First-principles data

According to vdW-DF-cx, a (11-20)-oriented rhombohedral InGaN2 surface (R3m) (8.5 Å film) has a calculated lowest direct band-gap energy E_dir of 0.619 eV. As measured, In0.5Ga0.5N (alloy, wurtzite, P63mc) has a band gap of 1.75 eV (film, 295 K, optical absorption).

According to HSE06@PBE, the (11-20) surface of wurtzite GaAs (P63mc) (8.1 Å film) has a calculated lowest direct band-gap energy E_dir of 1.972 eV. In the lab, bulk GaAs (F-43m) shows a band gap of 1.4 eV (300 K).